First-principles data

At the r²SCAN+rVV10 level, the (0001) surface of SnO2 (P-3m1) shows an ionization energy of 8.60 eV. In the lab, SnO2 (P42/mnm) shows an ionisation energy of 7.9 eV (valence band maximum relative to vacuum).
According to r²SCAN+rVV10, the (20-1) face of GaS (#12) has an ionization energy of 6.09 eV. In experiments on GaS (P63/mmc), the ionisation energy is 6.5 eV (ultraviolet photoemission in ultrahigh vacuum).
According to r²SCAN, the (100) surface of TiSi2O6 (P43212) has an ionization energy of 7.35 eV.
According to r²SCAN, the (21-31) face of ordered In1.5Ga0.5O3 (#148) has an ionization energy of 6.20 eV.
At the r²SCAN+U+rVV10 level, the (110) face of Ni(BF4)F (#15) shows an ionization energy of 9.29 eV.
According to r²SCAN+U+rVV10, the (001) face of CuMg(OH)4 (#14) has an ionization energy of 4.47 eV.
At the r²SCAN+rVV10 level, the (100) face of Ba2InSb2F (#132) shows an ionization energy of 3.80 eV.
According to r²SCAN+rVV10, the (10-14) face of PbHgS2 (#166) has an ionization energy of 4.70 eV.
At the r²SCAN+rVV10 level, the (001) face of K2MoO4 (#12) shows an ionization energy of 6.89 eV.
According to r²SCAN, the (010) surface of NaMnAlO4 (Pmmn) has an ionization energy of 3.38 eV.
According to r²SCAN+rVV10, the (100) face of YHfZrO5Cl (#14) has an ionization energy of 6.70 eV.
At the r²SCAN+rVV10 level, the (10-10) face of CsBiTe2 (#164) shows an ionization energy of 4.61 eV.
According to r²SCAN, the (0001) surface of Li7O3F (P-3m1) has an ionization energy of 5.61 eV.
According to r²SCAN+U+rVV10, the (20-1) face of Fe2O(NO3)4 (#5) has an ionization energy of 8.37 eV.
According to r²SCAN, the (110) face of cubic Zn2Ti3O8 has an ionization energy of 7.93 eV.
At the r²SCAN level, the (0001) face of ZrSe2 (#194) shows an ionization energy of 4.56 eV. In experiments on ZrSe2 (P-3m1), the ionisation energy is 6.12 eV (single crystal, (001) face, photoemission).